PBEsol run on ZnGa2GeN4 (I-42m, No. 121) finished: theoretical energy band gap = 1.65 eV; vs lab value: ZnGa2GeN4 (alloy, P63mc): band gap = 3.02 eV
r2SCAN run on PBiO5 (C2/c, No. 15) finished: static k value = 10.0
PBEsol run on Eu2Mg4AgAu (Amm2, No. 38) finished: K_0 = 44 GPa
r2SCAN run on Hf2Mo (Cmcm), +2% uniaxial strain along [010], other dimensions held finished: average DOS within approximately ±0.2 eV of the Fermi level = 1.093 states/eV per atom
PBEsol run on SrFeIrSe6 (P312, No. 149) finished: calculated density = 6.696 g/cm³, average nearest-neighbour interatomic distance = 2.465 angstrom, unit cell dimension a = 6.733 angstrom, cell length c = 5.113 angstrom, mean distance between the iron site and the 6 closest atoms = 2.389 angstrom
r2SCAN run on Ca3MgC6 (Pm, No. 6) finished: volume per atom = 15.8 A^3/atom
r2SCAN run on RbInC2O6 (R-3, No. 148) finished: static k value = 6.9
r2SCAN run on SiSn (P63mc) finished: volume per atom = 27.2 A^3/atom
PBEsol run on SiC (Imm2), +0.8% biaxial strain in the (100) plane finished: volume per atom = 11.0 A^3/atom; vs lab value: unstrained SiC (R3m): volume = 10.33 Å³/atom (diffraction)
r2SCAN run on MgSiO3 (C2/m), +2.4% biaxial strain in the (001) plane, other dimensions held finished: average nearest-neighbour interatomic distance = 1.708 angstrom, shortest O–neighbor distance in the first coordination shell = 1.598 angstrom, longest center-to-vertex distance in the O coordination polyhedron = 1.717 angstrom
LDA run on KCuCl2 (R-3m, No. 166), biaxially strained by +2% in the (0001) plane finished: E_strain = 0.791 meV/atom, avg. in-plane stress (+ = tension) = 0.199 GPa
HSE06 run on rock-salt MgSe, biaxially strained by -3% in the (001) plane finished: theoretical energy band gap = 2.51 eV; vs lab value: unstrained MgSe (zinc blende, F-43m): band gap = 4.05 eV (300 K)
v2-sregTM run on Gd2MnFe2 (Immm, No. 71), at p = 2.5 GPa (remark: doubtful: the cells may be in different spin or electronic states, so their differences needn't come from the stated change) finished: magnetization M = 2.47 μB per atom
r2SCAN run on Zr2Te3SeCl4 (Cm, No. 8) (remark: doubtful: two programs disagree under PBEsol) finished: theoretical energy band gap = 0.92 eV
GW (G₀W₀@HSE06) run on ordered In0.5Al0.5P (R3m, No. 160), biaxially strained by +3% in the (11-20) plane finished: theoretical energy band gap = 1.91 eV; vs lab value: In0.5Al0.5P (alloy, F-43m): smallest direct gap = 2.61 eV (film, 6e+17 carriers per cm³, p-type cladding layer in laser structure, photoreflectance)
r2SCAN run on Ir2TiAl4 (R-3m, No. 166), fixed Ir2CuAl4 cell (remark: without LO-TO splitting) finished: ω_max(Γ) = 422 cm^-1
vdW-DF-cx run on ordered Hf0.5Zr0.5GeO4 (I-4m2, No. 119), biaxially strained by +1.6% in the (100) plane finished: theoretical energy band gap = 4.19 eV
PBEsol run on ScPdAs (Pnma, No. 62) finished: volume per atom = 16.6 A^3/atom
PET-OMat-S (machine-learned potential) run on MgAuPd2 (P4/mmm, No. 123) finished: elastic stiffness coefficient c44 = 65.30 GPa, polycrystalline Poisson's ratio ν (Hill average) = 0.356, longitudinal sound velocity v_l (polycrystalline) = 3.936 km/s, polycrystalline transverse sound velocity = 1.860 km/s, θ_D from the mean sound velocity = 246.0 K
PBEsol run on Cd2GeTe4 (I-4, No. 82) finished: volume per atom = 31.9 A^3/atom
r2SCAN run on La3InCu4O8 (R-3m, No. 166) finished: formation enthalpy = -2.20 eV per atom
MN15 run on ordered Cu2ZrSe1.5S1.5 (Cm, No. 8), biaxially strained by -1.5% in the (001) plane finished: theoretical energy band gap = 2.66 eV
vdW-DF3-opt2 run on HfSnO4 (I-4m2, No. 119), biaxially strained by +1.6% in the (110) plane finished: E_strain = 3.690 meV/atom, avg. in-plane stress (+ = tension) = 2.667 GPa
PET-OMat-S (machine-learned potential) run on MnIrPtAu (Pmmm, No. 47) (remark: not the ground state) finished: modulus of rigidity (Hill average) = 77.77 GPa, aggregate Young's modulus Y (VRH) = 203.8 GPa, polycrystalline Poisson's ratio ν (Hill average) = 0.311, longitudinal sound velocity v_l (polycrystalline) = 4.039 km/s, polycrystalline transverse sound velocity = 2.117 km/s, θ_D from the mean sound velocity = 284.0 K
SCAN+rVV10 run on SnCl3 (R-3) finished: volume per atom = 32.9 A^3/atom
MACE-MPA-0 (machine-learned potential) run on PtAgCu2 (P4mm, No. 99) finished: elastic stiffness coefficient c44 = 68.59 GPa, polycrystalline Poisson's ratio ν (Hill average) = 0.351, longitudinal sound velocity v_l (polycrystalline) = 3.958 km/s, polycrystalline transverse sound velocity = 1.895 km/s, θ_D from the mean sound velocity = 260.6 K
PET-OMat-S (machine-learned potential) run on ordered Sr0.5Ca0.5Fe2Ge2 (Cmmm, No. 65) finished: lowest zone-centre optic mode frequency (negative when imaginary) = 77.25 cm^-1
PBEsol run on Mg3Pt2AuGa3 (P-62m) finished: formation enthalpy = -0.59 eV per atom
PBEsol run on MAX-phase Nb2GaC, biaxially strained by -0.75% in the (0001) plane (remark: without LO-TO splitting) finished: ω_max(Γ) = 663 cm^-1
r2SCAN run on Ca2ZnO3 (P-3m1, No. 164) finished: hole eff. mass (directional harmonic avg.) = 0.929 m0
LDA run on RuSi (Immm) finished: average DOS within approximately ±0.2 eV of the Fermi level = 0.406 states/eV per atom, average band velocity magnitude at E_F = 4.449 10⁵ m/s
HSE06 run on ordered Ga1.5Al0.5NAs (R3m, No. 160), fixed Ga3AlN2P2 cell finished: average DOS within approximately ±0.2 eV of the Fermi level = 0.074 states/eV per atom